formula & symmetry & system & functional & remark & result & experiment \\
\hline
FePd$_3$ & I4/mmm & - & MACE-MPA-0 (machine-learned potential) & - & bulk elastic modulus 170 GPa & FePd3 (atomically ordered cubic (Cu3Au type), Pm-3m): bulk modulus 188 GPa (single crystal, high-pressure single-crystal neutron diffraction) \\
ruthenium tetroxide & C2/c & uniaxial strain ∥ [100]: +0.75% & r2SCAN+D3(BJ) & - & onset energy of strong light absorption (abs. coeff. 10/μm) 2.809 eV; R(589 nm) 23.09 %; n(589 nm) 2.850; k (589 nm) 0.000; n(193 nm) 1.762; k (193 nm) 1.461 & - \\
Ba$_2$YBiO$_2$Te$_3$ & Cm & - & HSE06 & - & computed E$_{gap}$ 2.60 eV & - \\
PtTiGeSi & P4mm & - & PBEsol & - & V/N 15.0 Å³ per atom & - \\
Ti$_4$MoCo & Cmmm & - & MACE-MPA-0 (machine-learned potential) & without LO-TO splitting & highest Γ-point phonon frequency 241 1/cm & - \\
RhTeBr & P3m1 & - & vdW-DF2 & - & formation energy from the elements -0.57 eV per atom & - \\
WTeO6 & P-3 & - & HLE17 & - & onset energy of strong light absorption (abs. coeff. 10/μm) 2.463 eV; R(589 nm) 26.69 %; n(589 nm) 3.136; k (589 nm) 0.061; n(193 nm) 1.295; k (193 nm) 0.663 & - \\
Cu$_7$Ge & Fm$\bar{3}$m & - & rMS-RPBEl & doubtful & density of electronic states g(E) within roughly 0.2 eV on either side of the Fermi level 0.289 states/eV per atom & - \\